Computed values

| Crystal | Symmetry | Case | Theory | Result | experimental value |
|---|---|---|---|---|---|
| Ge2PbSi2Sn | Cm | - | r2SCAN | volume 26.3 Å3/atom | - |
| CaGe2Pd2 | I4/mmm | arsenic at the germanium position, 1/10 substitution | LDA | electronic density of states near the Fermi level (within about 0.4 eV) 0.515 states/eV per atom | - |
| D023 Al3Ti | I4/mmm | (100) face, t_film = 3.9 Å | r2SCAN | electronic density of states near the Fermi level (within about 0.2 eV) 0.818 states/eV per atom | - |
| wurtzite AlN | - | phosphorus at the nitrogen position, 1/18 substitution | SevenNet-0 (machine-learned potential) | substitutional energy 4.18 eV | - |
| SrHBr | P4/nmm | - | PBE | direction-averaged hole mass mh (harmonic mean) 0.766 mₑ | - |
| zinc blende AsGa | - | (110) face, t_film = 4.1 Å | WC+SOC | ionization potential (IP) 5.27 eV | ionisation energy 5.5 eV (zinc blende, single crystal, (110) face, cleaved in UHV) |
| C15 ScAl2 | Fd-3m | - | PET-OMAD-S (machine-learned potential) | E_form -0.49 eV per atom | formation enthalpy -141.6 kJ/mol (reaction calorimetry) |
| 3R-NbS2 | - | nanosheet, thickness of 2 layers | LDA (VWN) | electronic density of states near the Fermi level (within about 0.2 eV) 0.846 states/eV per atom | - |
| AsIRh | P3m1 | nanosheet, thickness of 2 layers | PBE+D3(BJ) | electronic density of states near the Fermi level (within about 0.2 eV) 0.594 states/eV per atom | - |
| Rb4PdPtC4 | C2/m | - | PET-OMat-S (machine-learned potential) | volume 27.2 Å3/atom | - |
| CaGa2 | P63/mmc | (10-10) surface, 15.7 Å film | PBE | electronic density of states near the Fermi level (within about 0.2 eV) 0.509 states/eV per atom | - |
| ordered HfGe0.5Si0.5O4 | I-4 | - | HSE06@PBE | theoretical band-gap energy 6.37 eV | - |
| C5Si4Ta | P3m1 | neutral antisite carbon on the silicon sublattice (site 3 of 4), vs. pure elements, 40 atoms/cell | PBEsol | E_f 3.88 eV | - |
| Ca2N2Zn | I4/mmm | neutral nitrogen-site vacancy, cell size N_atoms = 25 | LDA | theoretical widest gap in the density of states around EF 0.756 eV; theoretical highest occupied to lowest unoccupied eigenvalue gap 0.000 eV | undoped Ca2N2Zn (crystalline Ca2N2Zn, I4/mmm): band gap 1.6 eV (powder) |
| BN | Fmm2 | nanosheet, thickness 1 layer | rSCAN | ionization potential (IP) 6.11 eV | - |
| ordered Sc0.75Al0.25N | C2/m | - | PET-MAD-S 1.6 (machine-learned potential) | E_form -1.96 eV per atom | - |